| Formula | Space group | Case | Theory | Remark | Result | measured |
|---|---|---|---|---|---|---|
| Ba2Bi3 | No. 71 | +2% biaxial strain in the (001) plane, other dimensions held | hybrid DFT (HSE06) | - | theoretical band gap 0.00 eV | unstrained Ba2Bi3 (Immm): band gap 0 eV (a metal, no gap) |
| AgSn2Bi3 | Cc | - | DFT (r2SCAN) | - | mean nearest-neighbour (NN) distance of silver for a coordination number of 4 2.805 angstrom | - |
| Pd3Hg | No. 139 | - | DFT-PBEsol | - | volume 15.7 A^3/atom | - |
| Ba2IrBiO6 | No. 2 | - | DFT-PBEsol | without LO-TO splitting | ω_max(Γ) 678 cm⁻¹ | - |